## BeZn3S4 in No. 215, Ga incorporated on the Zn sublattice, site fraction 1/12
evGW0@r2SCAN results
computed largest eigenvalue gap in the neighborhood of the Fermi level: 2.622 eV
computed E_gap (HOMO-LUMO): 0.868 eV

## Y2I3 in No. 12, La incorporated on the Y sublattice (9-fold site), site fraction 1/12
HSE06+D3(BJ) results
computed largest eigenvalue gap in the neighborhood of the Fermi level: 0.992 eV
computed E_gap (HOMO-LUMO): 0.992 eV

## MgSnZn2O4 in No. 25
PBEsol+D3(BJ) results
computed largest eigenvalue gap in the neighborhood of the Fermi level: 1.215 eV
computed E_gap (HOMO-LUMO): 1.215 eV

## stannite Cu2ZnGeS4, Cr incorporated on the Zn sublattice, site fraction 1/5
DD-r2SCANH results
computed largest eigenvalue gap in the neighborhood of the Fermi level: 1.360 eV
computed E_gap (HOMO-LUMO): 1.360 eV
net magnetic moment of the simulation cell (spin only): 4 μB
maximum site-projected spin moment: 3.493 μB
measured: undoped Cu2ZnGeS4 (stannite, I-42m): band gap 2.25 eV (300 K, direct)

## PdCl2, neutral vacant Cl site in a sheet, cell size N_atoms = 36
HISS results
computed largest eigenvalue gap in the neighborhood of the Fermi level: 2.340 eV
computed E_gap (HOMO-LUMO): 2.340 eV
net magnetic moment of the simulation cell (spin only): 1 μB
maximum site-projected spin moment: 0.747 μB

## Ga5P4Sb in No. 82
HSE06 results
computed largest eigenvalue gap in the neighborhood of the Fermi level: 2.021 eV
computed E_gap (HOMO-LUMO): 2.021 eV

## Sn7ZnO8 in No. 38, neutral vacant Sn site (site 5 of 5), cell size N_atoms = 32
r2SCAN+D3(BJ) results
computed largest eigenvalue gap in the neighborhood of the Fermi level: 1.078 eV
computed E_gap (HOMO-LUMO): 0.077 eV

## PbSnS2 in No. 156, Sb incorporated on the Pb sublattice, site fraction 1/9
HSE06 results
computed largest eigenvalue gap in the neighborhood of the Fermi level: 0.336 eV
computed E_gap (HOMO-LUMO): 0.000 eV
measured: undoped PbSnS2 (Pnma): optical gap 1.05 eV

## CsRbTl2I4 in No. 10, Hg incorporated on the Tl sublattice (site 1 of 2), site fraction 1/8
BEEF-vdW results
computed largest eigenvalue gap in the neighborhood of the Fermi level: 2.136 eV
computed E_gap (HOMO-LUMO): 0.150 eV

## Cs2MnF2Cl4 in No. 139, neutral vacant Mn site, cell size N_atoms = 36
DD-r2SCANH results
remark: doubtful: the cell's symmetry or starting geometry may have kept it from a lower structure
computed largest eigenvalue gap in the neighborhood of the Fermi level: 1.047 eV

## MgZn5S5Se in R3m, neutral Zn-on-Se antisite, 48-atom cell
r2SCAN results
computed largest eigenvalue gap in the neighborhood of the Fermi level: 1.593 eV
computed E_gap (HOMO-LUMO): 0.181 eV

## KICl2 in No. 194, Rb incorporated on the K sublattice, site fraction 1/8
DSH results
computed largest eigenvalue gap in the neighborhood of the Fermi level: 5.137 eV
computed E_gap (HOMO-LUMO): 5.137 eV

## Pd3V2S8, P incorporated on the S sublattice (3-fold site) in a sheet, doped with 12.5% phosphorus
HSE06 results
remark: doubtful: the cells may differ in a second way, such as a distortion that only some of them made, so their differences needn't come from the stated change
computed largest eigenvalue gap in the neighborhood of the Fermi level: 1.732 eV
computed E_gap (HOMO-LUMO): 0.000 eV

## Mg2AlBiO6 in No. 146, Sn incorporated on the Al sublattice, site fraction 1/4
HSE06 results
computed largest eigenvalue gap in the neighborhood of the Fermi level: 2.501 eV
computed E_gap (HOMO-LUMO): 0.000 eV

## Sr2AuBiO6 in C2/m
optB88-vdW results
computed largest eigenvalue gap in the neighborhood of the Fermi level: 1.446 eV
computed E_gap (HOMO-LUMO): 1.446 eV

## Cd2Hg2SSe3 in No. 156, Te incorporated on the S sublattice, site fraction 1/4
HSE06 results
computed largest eigenvalue gap in the neighborhood of the Fermi level: 0.631 eV
computed E_gap (HOMO-LUMO): 0.631 eV

## Li2Cu2TiS4 in No. 121
DD-RSH-CAM results
computed largest eigenvalue gap in the neighborhood of the Fermi level: 3.557 eV
computed E_gap (HOMO-LUMO): 3.557 eV

## Cs4Rb2SbBi in No. 187
HSE06 results
computed largest eigenvalue gap in the neighborhood of the Fermi level: 0.460 eV
computed E_gap (HOMO-LUMO): 0.460 eV

## Sr2SnO4 in No. 64, Cd incorporated on the Sn sublattice, site fraction 1/4
PBE0 results
computed largest eigenvalue gap in the neighborhood of the Fermi level: 2.883 eV
computed E_gap (HOMO-LUMO): 1.216 eV
net magnetic moment of the simulation cell (spin only): 2 μB
maximum site-projected spin moment: 0.333 μB
measured: undoped Sr2SnO4 (Cmce): optical gap 4.6 eV (roughly, at an unstated temperature, by optical absorption)

## SC16 GaAs, Ir incorporated on the Ga sublattice, site fraction 1/16
HSE06 results
computed largest eigenvalue gap in the neighborhood of the Fermi level: 0.404 eV
computed E_gap (HOMO-LUMO): 0.000 eV
measured: undoped GaAs (F-43m): band gap 1.42 eV (300 K, bulk)

## FrTl3I4 in No. 65, In incorporated on the Tl sublattice (site 1 of 2), site fraction 1/12
HISS results
computed largest eigenvalue gap in the neighborhood of the Fermi level: 2.880 eV
computed E_gap (HOMO-LUMO): 2.880 eV

## delafossite AgInO2 in R-3m
HSE06 results
computed largest eigenvalue gap in the neighborhood of the Fermi level: 1.618 eV
computed E_gap (HOMO-LUMO): 1.618 eV
measured: band gap 1.92 eV (α, delafossite)

## CsK3Au2Sb2 in No. 6, neutral vacant K site (site 2 of 3), cell size N_atoms = 32
B1WC results
computed largest eigenvalue gap in the neighborhood of the Fermi level: 0.977 eV
computed E_gap (HOMO-LUMO): 0.438 eV
net magnetic moment of the simulation cell (spin only): 1 μB
maximum site-projected spin moment: 0.184 μB

## CsBiO2 in C2/c
r2SCAN-L results
computed largest eigenvalue gap in the neighborhood of the Fermi level: 2.553 eV
computed E_gap (HOMO-LUMO): 2.553 eV

## tetragonal PtS, +1.5% biaxial strain in the (001) plane
PBE0 results
computed largest eigenvalue gap in the neighborhood of the Fermi level: 2.428 eV
computed E_gap (HOMO-LUMO): 2.428 eV
measured: unstrained PtS (P42/mmc): optical gap 0.8 eV (298 K)

## 8H-ZnS, Hg incorporated on the Zn sublattice (site 2 of 4), doped with 3.12% mercury
LDA results
computed largest eigenvalue gap in the neighborhood of the Fermi level: 1.865 eV
computed E_gap (HOMO-LUMO): 1.865 eV
measured: undoped ZnS (8H, P63mc): band gap 3.83 eV

## InGeS3, isolated sheet
mBEEF results
computed largest eigenvalue gap in the neighborhood of the Fermi level: 1.220 eV
computed E_gap (HOMO-LUMO): 1.220 eV

## Bi3InSe6 in No. 8, Si incorporated on the Bi sublattice (site 2 of 3), site fraction 1/9
r2SCAN0 results
computed largest eigenvalue gap in the neighborhood of the Fermi level: 1.315 eV
computed E_gap (HOMO-LUMO): 1.315 eV
net magnetic moment of the simulation cell (spin only): 1 μB
maximum site-projected spin moment: 0.296 μB
measured: Bi1.5In0.5Se3 (alloy, R-3m): band gap 0.6 eV (film, optical)

## β-Al2TiO5 in No. 63, Mo incorporated on the Ti sublattice, site fraction 1/6
HSE06 results
remark: doubtful
computed largest eigenvalue gap in the neighborhood of the Fermi level: 2.400 eV

## wakefieldite (YVO4), Sn incorporated on the vanadium sublattice, site fraction 1/6
PBEsol results
computed largest eigenvalue gap in the neighborhood of the Fermi level: 2.966 eV
computed E_gap (HOMO-LUMO): 0.000 eV
measured: undoped YVO4 (I41/amd): band gap 3.8 eV

## KBrF4 in No. 140, O incorporated on the F sublattice, site fraction 1/16
SCAN0 results
remark: doubtful
computed largest eigenvalue gap in the neighborhood of the Fermi level: 3.821 eV

## In2TiO5 in No. 63, S incorporated on the O sublattice (2-fold site), site fraction 1/30
HSE06 results
computed largest eigenvalue gap in the neighborhood of the Fermi level: 3.588 eV
computed E_gap (HOMO-LUMO): 3.588 eV